First-principles data

| compound | symmetry | case | method | remark | result | expt. |
|---|---|---|---|---|---|---|
| BiSbSTe2 | - | sheet | PBE+D3(BJ) | doubtful | electron affinity 4.82 eV | - |
| CoMnAs4 | No. 10 | - | SCAN | - | D(E) averaged from about 0.4 eV below to about 0.4 eV above E_F 0.396 states/eV per atom; spin polarization P close to the Fermi level -32.26 %; maximum site-projected spin moment 1.901 μB | - |
| ZnCdTe2 | P-4m2 | - | rSCAN | - | harmonic mean of the directional hole effective masses 0.215 mₑ | - |
| Ti2ZrHfGe4 | No. 25 | 1/1 superlattice | DFT (PBE) | - | calculated VBM–CBM gap 0.00 eV | - |
| Nb2Ti2ZrHfN6 | No. 156 | 1/1 superlattice | PET-OMAD-S (machine-learned potential) | - | volume per atom 10.5 Å3/atom | - |
| ZrCl4 | P2/c | - | vdW-DF-cx | - | volume per atom 27.2 Å3/atom | volume = 27.82 Å³/atom (diffraction) |
| MoTe2 | - | sheet | MACE-MPA-0 (machine-learned potential) | doubtful: it includes the strain energy of another functional's geometry | formation enthalpy -0.31 eV atom⁻¹ | - |
| Si3GeSn2 | No. 8 | - | DFT (PBEsol) | - | D(E) averaged from about 0.4 eV below to about 0.4 eV above E_F 0.132 states/eV per atom | - |
| Ti2SrBaO6 | No. 123 | 1/1 superlattice | GLLB-SC | - | CBM effective mass 0.76 mₑ | - |
| HfCl4 | No. 13 | - | r²SCAN+D3(BJ) | - | average distance d_avg from Hf to the 6 nearest atoms 2.468 Å | - |
| CoNi2Fe2 | No. 83 | 1/1 superlattice | SevenNet-l3i5 (machine-learned potential) | - | bulk modulus B 196 GPa | - |
| TiZrN | No. 31 | - | PET-MAD-S 1.6 (machine-learned potential) | - | formation enthalpy -1.40 eV atom⁻¹ | - |
| BiSbSe2Te | - | sheet, two layers, parallel, Se over Te | PET-MAD-S 1.6+D3(BJ) (machine-learned potential) | - | adhesion energy between the two layers 0.349 J/m^2 | - |
| Hg2SiGeN4 | No. 156 | 1/1 superlattice | DFT (PBEsol) | doubtful | mean shortest distance from Ge to any other atom 1.751 Å | - |
| MgZnPI | Pm | 1 + 1 superlattice | DFT (PBEsol) | - | mean shortest distance from Zn to any other atom 2.282 Å; mean shortest distance from Mg to any other atom 2.445 Å | - |
| Ru3ScC | No. 221 | - | SevenNet-0 (machine-learned potential) | - | formation enthalpy -0.32 eV atom⁻¹ | - |
| Al2GaInP4 | No. 6 | 1/1 superlattice | CHGNet 0.3.0 (machine-learned potential) | - | volume per atom 21.8 Å3/atom | - |
| PdCo | No. 166 | 1/1 superlattice | r2SCAN meta-GGA | - | magnetic moment 1.14 Bohr magnetons per atom | PdCo (phase not stated): saturation moment per atom = 1.16 μB |
| PbFCl-type BaFBr | - | - | DFT (PBEsol) | - | calculated VBM–CBM gap 4.66 eV | optical gap = 7.6 eV (excitation spectrum threshold) |
| SbBiSeTe2 | - | free-standing 2D crystal, two monolayers in the same orientation, tellurium above tellurium | HSE06 hybrid DFT | doubtful | ionisation energy 5.13 eV | - |
| Fe4RuPd | No. 65 | 1/1 superlattice | MACE-MPA-0 (machine-learned potential) | - | volume per atom 13.2 Å3/atom | - |
| LaScAl2O6 | P4/mmm | 1 + 1 superlattice | DFT (PBEsol) | - | harmonic mean of the directional hole effective masses 0.816 mₑ; shear modulus (VRH average) 127.6 GPa; aggregate Young's modulus Y (VRH) 318.8 GPa; Poisson's ratio (Hill) 0.249; longitudinal sound speed in the polycrystalline material 8.331 km s⁻¹; polycrystalline transverse sound velocity 4.816 km s⁻¹ | - |
| GaAlP2 | No. 115 | 3/3 superlattice | MACE-MPA-0+D3(BJ) (machine-learned potential) | - | Debye temperature from elastic constants 437.4 K | - |
| TaNbMo2S8 | Pm | 2 + 2 superlattice | rVV10 | - | D(E) averaged from about 0.4 eV below to about 0.4 eV above E_F 0.541 states/eV per atom | - |
| PdPtTe2Se2 | No. 10 | 1/1 superlattice | DFT (PBEsol) | - | volume per atom 22.0 Å3/atom | - |
| Sn2MgI3Br3 | No. 157 | 1/1 superlattice | DFT-LDA | - | formation enthalpy -1.09 eV atom⁻¹ | - |
| Zr2GeSiO8 | No. 6 | - | DFT (PBEsol) | - | volume per atom 10.7 Å3/atom | - |
| MoTiGe2 | No. 187 | - | DFT (PBE) | - | formation enthalpy -0.24 eV atom⁻¹ | - |
| ZnHgSeS | No. 160 | 2/2 superlattice | Stillinger-Weber (force field) | - | volume per atom 23.7 Å3/atom | - |
| RuCr2NbC2 | No. 99 | - | PET-OMat-S (machine-learned potential) | - | bulk modulus B 247 GPa | - |
| ZrS2 | - | free-standing 2D crystal, 2L, parallel, top-layer S over bottom-layer Zr | HSE06 hybrid DFT | - | ionisation energy 7.02 eV | - |
| GeSb2Te4 | - | sheet | rev-vdW-DF2 | doubtful | ionisation energy 4.76 eV | - |